DFT results

DFT-PBEsol predicts that 15R-zinc sulphide (-0.75% uniaxial strain along [0001]) has a V/N of 19 A^3/atom. Measurements on unstrained ZnS (15-layer polytype, R3m) find a volume of 19.85 Å³/atom (diffraction).
LAK gives tetragonal Bi2O2Se (bismuth oxyselenide) (space group I4/mmm) (-0.75% uniaxial strain along [100]) a V/N of 19 A^3/atom. Experiment gives unstrained Bi2O2Se (I4/mmm) a volume of 18.49 Å³/atom (diffraction).
rev-vdW-DF2 predicts that tetragonal CBrN (space group I4mm) (at 2 GPa) has a V/N of 21 A^3/atom.
HSEsol gives Cs4Au2PSb (space group Amm2) a V/N of 37 A^3/atom.
SCAN gives alpha-cristobalite silicon dioxide (space group P41212) a V/N of 14 A^3/atom. When it is measured, the volume is 14.40 Å³/atom (338 K, diffraction).
hybrid DFT (HSE06) gives CdHgZn2Te4 (space group Pm) (+1.2% biaxial strain in the (001) plane) a V/N of 33 A^3/atom.
PET-MAD-S 1.6+D3(BJ) (machine-learned potential) predicts that Rn (space group Fm-3m) has a V/N of 67 A^3/atom.
PET-OMat-S (machine-learned potential) gives tetragonal La4SnSe3 (space group I4/mmm) a V/N of 30 A^3/atom.
AM05 predicts that trigonal PbMgS2 (space group P3m1) has a V/N of 29 A^3/atom.
DFT (r2SCAN) predicts that triclinic HgIn2PbI3Cl (space group P1) (P1 order with 40% unlike pairs) has a V/N of 37 A^3/atom.
BEEF-vdW gives tetragonal Ta3Cr5 (space group P4/mmm) a V/N of 14 A^3/atom.
r2SCAN-L predicts that BaZn2As2 (space group P-3m1) (+2% biaxial strain in the (0001) plane) has a V/N of 25 A^3/atom. As measured, unstrained BaZn2As2 (Pnma) has a volume of 23.19 Å³/atom (diffraction).